DFT results

[r2SCAN] orthorhombic Cu4Zn3 [Immm]: volume = 12.3 Å³ per atom
[LDA] tetragonal Sn4SSe3 [P4/mmm]: calculated band gap = 0.00 eV [measured: Sn4SSe3 (alloy, Pnma): band gap 0.94 eV (300 K)]